We ran HSE06 on CaCdGa3 in I-4m2 (remark: without LO-TO splitting) and found that its top zone-centre optical mode is 248 cm⁻¹.
When Ga₃Mg₆Si₂Ge in No. 5 (-2.4% equibiaxial strain in (001), other strain components zero) is calculated with LDA, the mean density of states in a window of roughly ±0.4 eV centred on EF is 0.206 states/eV per atom.
When In2GaAlSb4 in I-4 is calculated with PET-OMat-S+D3(BJ) (machine-learned potential), the isotropic shear modulus μ (Hill approximation) is 22.42 GPa, the aggregate Young's modulus Y (VRH) is 57.89 GPa, the elastic constant C11 is 65.26 GPa, the elastic constant C12 is 36.42 GPa, the elastic constant C13 is 36.50 GPa and the elastic constant C33 is 65.69 GPa.
When Ba2CdTeO6 in R-3 (+1.2% biaxial strain in the (0001) plane) is calculated with PBEsol (remark: without LO-TO splitting), the top zone-centre optical mode is 675 cm⁻¹. As measured, unstrained Ba2CdTeO6 (Fm-3m) has a highest zone-centre phonon of 745 cm⁻¹ (powder, Raman).
We ran HSE06+D3 on AsSeBr in No. 11 and found that its calculated E_gap is 1.59 eV.
We ran DD-r2SCANH on H₂HgNCl in No. 51 (under uniaxial strain of +0.5% in the [010] direction) and found that its calculated minimum direct band gap is 5.100 eV.
When InMnVBr6 in P312 is calculated with PBEsol (remark: without LO-TO splitting), the top zone-centre optical mode is 240 cm⁻¹.
When Ga2In2N3As in Cm is calculated with r²SCAN, the average distance from the In site to its first coordination shell is 2.214 Å.
We ran LDA on MoTi₂Si₆ in No. 21 and found that its mean density of states in a window of roughly ±0.2 eV centred on EF is 0.280 states/eV per atom.
We ran PBEsol on AgYBaSe₃ in No. 63 and found that its formation energy per atom is -1.58 eV/atom.
We ran DD-r2SCANH+SOC on Zn₃HgMgS₅ in No. 160 and found that its calculated E_gap is 2.47 eV.
When Rb₄HClBr₂ in No. 10 (under uniaxial strain of -3% in the [001] direction) is calculated with CHGNet 0.3.0+D3(BJ) (machine-learned potential), the V/N is 36.5 Å³/atom.